Computed values

Pu2Al3Ge (R-3m) was studied in DFT (r2SCAN), where its V/N equals 19.8 Å³ per atom.
Within DFT (r2SCAN), GaMo₄Se₈ (No. 160) is found to have a V/N of 20.7 Å³ per atom. Experiment gives it a volume of 20.19 Å³/atom (45 K, diffraction).
Ba2Zn4Ga3Si (P-4m2) was studied in DFT (r2SCAN), where its V/N equals 21.6 Å³ per atom.
Within DFT (r2SCAN), Pd₃Pt₄Ge (No. 139) is found to have a V/N of 15.0 Å³ per atom.
Mn(H₂PO₄)₂·2H₂O (No. 14) was studied in r²SCAN+U+rVV10, where its V/N equals 9.1 Å³ per atom.
Within DFT (r2SCAN), Sc₂SnC (No. 166) is found to have a V/N of 18.3 Å³ per atom.
Within DFT (r2SCAN), NaAlUO₅ (No. 15) is found to have a V/N of 14.2 Å³ per atom.
Rb₂KAs₂Cl₉ (No. 150) was studied in r²SCAN+rVV10, where its V/N equals 27.4 Å³ per atom.